Q: What does HSE06+D3 give for a two-dimensional structure of Se1 Te2 (two layers, parallel, Te over Te) (remark: doubtful: a label or description may not fit the structure that was computed)?
A: The theoretical electronic band gap is 0.7 eV.

Task: estimate the DFT-PBEsol result for ordered Fe$_{2}$TiSi$_{0.5}$Ge$_{0.5}$ in P4/mmm (3 + 3 superlattice) (remark: doubtful: the gap is so narrow that the bands may be inverted).
Answer: average electron effective mass 0.95 mₑ

Task: estimate the PET-OMat-S (machine-learned potential) result for HfFeIrAl in F-43m.
Answer: G$_{Hill}$ 100.2 GPa, Hill-averaged Young's modulus 256.6 GPa, elastic tensor component C$_{11}$ 340.2 GPa, elastic tensor component C$_{12}$ 121.9 GPa, elastic tensor component C$_{44}$ 94.65 GPa and highest zone-center phonon frequency of the computed cell 281.8 1/cm

Q: What does PET-OMAD-S (machine-learned potential) give for MgZn3Hg2TeSSe4 in Cm (1 + 1 superlattice)?
A: The bulk elastic modulus is 53 GPa.

Task: estimate the rev-vdW-DF2 result for H2 In2 S1 Se1 in P1 (1 + 1 superlattice).
Answer: average electron effective mass 0.27 mₑ

Task: estimate the AM05 result for Ag2 Ba1 in P6/mmm.
Answer: DOS near E$_{F}$ (about ±0.4 eV) 0.443 states/eV per atom

Q: What does PET-OMat-S (machine-learned potential) give for Mo1 N2 Nb1 in P6$_{3}$/mmc?
A: The formation energy per atom is -0.8 eV/atom.

Task: estimate the DFT-PBEsol result for Mg2TaPt3 in P4/mmm.
Answer: formation energy per atom -0.8 eV/atom

Q: What does DFT-PBEsol give for BaSrCoGe in Pm (1 + 1 superlattice)?
A: The cell volume per atom is 32 Å³ per atom.

Task: estimate the DFT-r2SCAN result for Au2 Mg1 Ta1 in P4/mmm.
Answer: elastic tensor component C$_{33}$ 161.0 GPa, elastic tensor component C$_{44}$ 86.93 GPa, ν (Hill average) 0.334, longitudinal wave velocity of the polycrystalline aggregate 3.784 km/s, transverse wave speed c$_{T}$ in a polycrystalline solid 1.891 km/s and θ$_{D}$^el 244.2 K

Q: What does rev-vdW-DF2 give for F2 Ir2 Se1 Te1 in P3m1 (1 + 1 superlattice) (remark: doubtful)?
A: The average electron effective mass is 1.54 mₑ.

Task: estimate the r2SCAN+D3(BJ) result for O2 Pb1 Sn1 in Pmm2 (3 + 3 superlattice).
Answer: density 7.962 g/cm³, mean nearest-neighbour distance 2.226 Å, lattice constant a 3.886 Å, cell length b 11.71 Å, lattice parameter c 4.920 Å and mean nearest-neighbour (NN) distance of tin for a coordination number of 4 2.207 Å

Q: What does DFT-HSE06 give for Co2 Nb1 Pt2 Ru2 Ta1 in Pmmm ((1+1) SL)?
A: The DOS near E$_{F}$ (about ±0.4 eV) is 0.317 states/eV per atom.

Q: What does DFT-r2SCAN give for AlGa in C2/m (2 + 2 superlattice)?
A: The DOS near E$_{F}$ (about ±0.4 eV) is 0.348 states/eV per atom.

Task: estimate the DFT-PBEsol result for MgCN2 in R-3m.
Answer: theoretical electronic band gap 3.6 eV

Task: estimate the DFT (LDA) result for SnO in Pbcm.
Answer: cell volume per atom 17 Å³ per atom
Experiment gives SnO (P4/nmm) a volume of 18.13 Å³/atom (296 K, diffraction).

Q: What does DFT-r2SCAN give for Ag1 Cu2 Pt1 in P2/c (2 + 2 superlattice)?
A: The cell volume per atom is 14 Å³ per atom.

Task: estimate the DFT-HSE06 result for N2 Ni1 Sn1 in I$\bar{4}$2d (remark: doubtful: a missing or small moment may come from starting with too little spin, or none).
Answer: theoretical electronic band gap 0.0 eV

Task: estimate the PET-OMat-S (machine-learned potential) result for Ag2 Ba1 Ge1 Zn1 in Imm2 (remark: doubtful: it relaxed to a cell whose proportions differ from the given one's by over 8%).
Answer: G$_{Hill}$ 14.64 GPa, Hill-averaged Young's modulus 40.00 GPa, highest zone-center phonon frequency of the computed cell 161.0 1/cm, ν (Hill average) 0.366, longitudinal wave velocity of the polycrystalline aggregate 3.195 km/s and transverse wave speed c$_{T}$ in a polycrystalline solid 1.469 km/s

Task: estimate the DFT-r2SCAN result for ordered CdSe$_{0.5}$S$_{0.5}$ in P3m1 (3 + 3 superlattice).
Answer: G$_{Hill}$ 15.72 GPa, Hill-averaged Young's modulus 43.14 GPa, ν (Hill average) 0.372, longitudinal wave velocity of the polycrystalline aggregate 3.874 km/s, transverse wave speed c$_{T}$ in a polycrystalline solid 1.750 km/s and θ$_{D}$^el 195.5 K

Q: What does PET-OMat-S (machine-learned potential) give for Ti3InN in Pm-3m?
A: The formation energy per atom is -0.9 eV/atom.

Q: What does mTASK give for ordered Cs$_{0.5}$Rb$_{0.5}$CN in Pm (1 + 1 superlattice)?
A: The median photon energy hν for optical transitions is 14.52 eV.

Task: estimate the SevenNet-l3i5 (machine-learned potential) result for Co1 Ge2 Ir2 Pd1 Si2 in P1 (2 + 2 superlattice).
Answer: bulk elastic modulus 167 GPa

Q: What does DFT-PBEsol give for Co1 Ni1 Si2 V2 in P$\bar{6}$m2 (1 + 1 superlattice)?
A: The cell volume per atom is 12 Å³ per atom.

Q: What does LAK give for ordered CrCoSi$_{0.5}$Ge$_{0.5}$ in P$\bar{3}$m1 (4 + 4 superlattice)?
A: The DOS near E$_{F}$ (about ±0.4 eV) is 0.524 states/eV per atom, the spin polarization P close to the Fermi level is 11.99 % and the maximum spin magnetic moment on a single atom is 2.769 μB.

Task: estimate the mBJ result for Pb3 S2 Se2 Sn1 in Pmm2 (1 + 1 superlattice) (remark: doubtful).
Answer: average electron effective mass 0.27 mₑ

Task: estimate the PET-OMat-S (machine-learned potential) result for La4Pd4CuAg in Pmma (2 + 2 superlattice).
Answer: formation energy per atom -0.6 eV/atom

Task: estimate the DFT-PBEsol result for Co1 Mn2 Ni1 Si2 in P2$_{1}$/c (2 + 2 superlattice).
Answer: cell volume per atom 11 Å³ per atom

Task: estimate the DFT-HSE06 result for ZrTiO4 in Pmma (2 + 2 superlattice).
Answer: theoretical electronic band gap 3.4 eV
Experimentally, ZrTiO4 (alloy, Pbcn) has a band gap of 3.65 eV (diffuse reflectance at room temperature).

Q: What does DFT-r2SCAN give for ordered Ta$_{0.5}$Nb$_{1.5}$CoNi in Cm (2 + 2 superlattice)?
A: The density is 10.14 g/cm³, the mean nearest-neighbour distance is 2.527 Å, the lattice constant a is 11.52 Å, the cell length b is 6.261 Å, the lattice parameter c is 6.313 Å and the conventional unit-cell parameter β is 90.15 deg.

Task: estimate the DFT-PBEsol result for Fe2 Ni1 Pt1 V1 in P2/m (1 + 1 superlattice) (remark: doubtful).
Answer: DOS near E$_{F}$ (about ±0.4 eV) 1.128 states/eV per atom, spin polarization P close to the Fermi level -23.94 % and maximum spin magnetic moment on a single atom 2.328 μB

Task: estimate the HSE06@PBE result for Ga1 Hg1 In1 S4 in P2 (2 + 2 superlattice).
Answer: theoretical electronic band gap 2.3 eV
When Ga1 Hg1 In1 S4 (phase not stated) is measured, the band gap is 2.41 eV (hexagonal).